{"formula": "Ge3Si3N8", "sg": "Pm", "xc": "GGA-PBEsol", "electron band mass [m₀]": 0.38}
{"formula": "TiSO5", "sg": "Pnma", "case": "ε_biax = +0.8% in the (100) plane", "xc": "GGA-PBE", "cell length a [angstrom]": 11.14, "lattice parameter b [angstrom]": 5.347, "unit cell dimension c [angstrom]": 6.703, "ρ [g/cm3]": 2.661, "nearest-neighbor distance averaged over all atoms [angstrom]": 1.570, "shortest bond length from S to its first coordination sphere [angstrom]": 1.467, "measured": "TiSO5 (Pnma): a = 10.953, b = 5.152, c = 6.426 Å (298 K, diffraction, on the paper's own axes); unstrained TiSO5 (phase not stated): density = 2.96 g/cm³"}
{"formula": "akimotoite (magnesium metasilicate)", "case": "ε_biax = -2% in the (0001) plane", "xc": "GGA-PBE", "volume per atom [Å³/atom]": 9, "measured": "unstrained MgSiO3 (R-3): volume = 8.75 Å³/atom (diffraction)"}
{"formula": "MoTaCSi", "sg": "R3m", "case": "ε_biax = +1.6% in the (0001) plane, all other strains zero", "xc": "r²SCAN", "N(E) within ~0.2 eV of EF [states/eV per atom]": 0.779, "Fermi-surface average of vF [10⁵ m/s]": 3.799, "elastic strain energy [meV atom⁻¹]": 8.897, "average in-plane stress (tensile positive) [GPa]": 6.398}
{"formula": "TaW2NbSi5", "sg": "Cm", "xc": "SCAN", "remark": "doubtful: it includes the strain energy of another functional's geometry", "ΔHf [eV/atom]": -0.2}
{"formula": "gadolinium scandate", "sg": "P3m1", "xc": "MACE-MPA-0 (machine-learned potential)", "volume per atom [Å³/atom]": 13, "measured": "GdScO3 (Pnma): volume = 12.47 Å³/atom (diffraction)"}
{"formula": "BiSrO2Cl", "sg": "Cmcm", "xc": "GGA-PBEsol", "volume per atom [Å³/atom]": 20}
{"formula": "NbSe2F", "sg": "Amm2", "xc": "HSE", "calculated energy band gap [eV]": 0.2}
{"formula": "CuMg2GeO4", "sg": "Cm", "case": "uniaxially strained by +0.75% along [001]", "xc": "rev-vdW-DF2", "calculated energy band gap [eV]": 0.0}
{"formula": "KNaSbNbO6", "sg": "F-43m", "case": "ε_biax = +3% in the (110) plane", "xc": "GGA-PBE", "frequency of the lowest Γ-point optical mode (negative values denote imaginary frequencies) [cm^-1]": 37.26, "ε∞ (isotropic average)": 4.973, "static refractive index n(0) averaged over directions": 2.230}
{"formula": "CuTi", "sg": "P-6m2", "case": "ε_biax = -1.6% in the (0001) plane", "xc": "EAM (force field)", "remark": "doubtful: it relaxed to a cell whose proportions differ from the given one's by over 8%", "volume per atom [Å³/atom]": 15, "measured": "unstrained CuTi (P4/mmm): volume = 14.08 Å³/atom (diffraction)"}
{"formula": "CrWB8", "sg": "C2/m", "case": "ε_biax = +3.6% in the (001) plane", "xc": "GGA-PBE", "maximum distance from B to its first-shell neighbors [angstrom]": 2.363, "lattice strain perpendicular to the (001) planes [%]": -1.429}
{"formula": "Zr2CaPbO6", "sg": "I-42m", "xc": "MACE-MPA-0 (machine-learned potential)", "ΔHf [eV/atom]": -3.0}
{"formula": "TaTi", "sg": "Cmmm", "case": "same cell size and shape as TiW", "xc": "PBEsol+SOC", "N(E) within ~0.2 eV of EF [states/eV per atom]": 1.441, "Fermi-surface average of vF [10⁵ m/s]": 4.039}
{"formula": "CdI2-type MgI2", "sg": "P-3m1", "case": "+0.8% biaxial strain in the (0001) plane", "xc": "r2SCAN+D3(BJ)", "remark": "without LO-TO splitting", "top zone-centre optical mode [cm^-1]": 259}
{"formula": "Si2GeO6", "sg": "C222", "case": "ε_biax = +1% in the (010) plane", "xc": "r²SCAN", "maximum distance from Si to its first-shell neighbors [angstrom]": 1.615, "lattice strain perpendicular to the (010) planes [%]": -1.233}
{"formula": "VW2HfN2", "sg": "P4mm", "case": "4 GPa", "xc": "PET-OMat-S (machine-learned potential)", "volume per atom [Å³/atom]": 12}
{"formula": "Sn2Ag5Pd", "sg": "Pmm2", "xc": "RPBE", "remark": "doubtful: it includes the strain energy of another functional's geometry", "ΔHf [eV/atom]": -0.1}
{"formula": "ZrPI", "sg": "P3m1", "xc": "vdW-DF2", "remark": "doubtful", "hole effective mass (harmonic mean over directions) [m₀]": 1.238}
{"formula": "LiYZn4Ge4", "sg": "P4mm", "xc": "GGA-PBE", "remark": "doubtful: it includes the strain energy of another functional's geometry", "ΔHf [eV/atom]": -0.2}
{"formula": "PbAg2GeSe4", "sg": "I-4", "case": "uniaxially strained by +2% along [110]", "xc": "HSE06@PBE", "calculated energy band gap [eV]": 1.1}
{"formula": "YAlN2", "sg": "P-6m2", "xc": "LAK", "volume per atom [Å³/atom]": 14}
{"formula": "Sn2Si3C5", "sg": "P3m1", "xc": "GW (G0W0 from PBE)", "calculated minimum direct energy gap [eV]": 2.667}
{"formula": "Al5InAs6", "sg": "P31m", "xc": "PET-OMAD-S (machine-learned potential)", "ΔHf [eV/atom]": -0.4}